Bi2Te2S (C2/m); rev-vdW-DF2; average volume per atom 31.7 Å³ per atom; vs experiment: Bi2Te2S (R-3m): volume 32.29 Å³/atom (diffraction)
Ti2V2C3N (11-20) (R-3m), film thickness 4.4 Å; HSE06; calculated band-gap energy 0.00 eV
Cu3Au-type PdCu3, In atom occupying a Cu lattice site (In_Cu), 1-in-24 replacement; PBEsol (remark: doubtful); substitution energy E_sub -0.65 eV
In6GaAs2Sb5 (Cm), neutral Sb vacancy defect (Vac_Sb) (site 5 of 5), 42-site supercell, all Δμ = 0 relative to the elemental phases; AM05 (remark: doubtful: it includes the strain energy of another functional's geometry); E_f 2.02 eV
Sc4SbTe3 (C2/m), I atom occupying a Te lattice site (I_Te) (site 1 of 2), 1-in-18 replacement; r2SCAN; DOS within ~0.4 eV of EF 0.695 states/eV per atom
Cu2GeS2Se (Imm2), Sn atom occupying a Ge lattice site (Sn_Ge), 1-in-5 replacement; r2SCAN; DOS within ~0.4 eV of EF 0.082 states/eV per atom
HfPt2Au, slab cut parallel to the (110) plane, thickness ≈ 12 Å, Ag substituted for the outermost Au; mBEEF; vacuum work function 4.71 eV
MgSc2Sn2 (100) (P4/mbm), film thickness 3.7 Å; r2SCAN; avg. NN distance rNN 3.011 angstrom; distance between the top and bottom atomic planes of the slab 2.481 angstrom; shortest interatomic distance d_min 2.981 angstrom
SrCa2Zn2Ga2 (11-20) (R-3m), film thickness 11.2 Å; LDA; calculated band-gap energy 0.00 eV
cubic perovskite PbGeO3; PBEsol; DOS within ~0.4 eV of EF 0.151 states/eV per atom; G_VRH 112.9 GPa; isotropic Young's modulus in the Voigt–Reuss–Hill (VRH) scheme 280.2 GPa; single-crystal elastic constant C11 285.4 GPa; single-crystal elastic constant C12 127.1 GPa; single-crystal elastic constant C44 143.3 GPa
Pd2NiAu3Sn6 (110) (C2/m), film thickness 12.1 Å; PBEsol; DOS within ~0.2 eV of EF 0.522 states/eV per atom
L12 Ni3Ge (Pm-3m), Sn substituting for Ge, 1 in 8; SevenNet-l3i5 (machine-learned potential); substitution energy E_sub 0.45 eV
MgPt3 (Pm-3m), neutral Mg vacancy defect (Vac_Mg), 32-site supercell; r2SCAN+SOC; DOS within ~0.4 eV of EF 0.763 states/eV per atom
BaCuBiTe3 (P-1), neutral Bi vacancy, 36-atom cell; r2SCAN (remark: doubtful); total magnetization of the cell 0.370 μ_B; maximum atom-resolved spin moment 0.035 μ_B
Rb2AsP2 (Fmmm), Pb atom occupying an As lattice site (Pb_As), 1-in-6 replacement; PBEsol (remark: doubtful); total magnetization of the cell 0.309 μ_B; maximum atom-resolved spin moment 0.036 μ_B
CrFe2PtPd2 (C2/m); BEEF-vdW; DOS within ~0.4 eV of EF 1.122 states/eV per atom; spin polarisation near the Fermi level 7.46 %; maximum atom-resolved spin moment 2.847 μ_B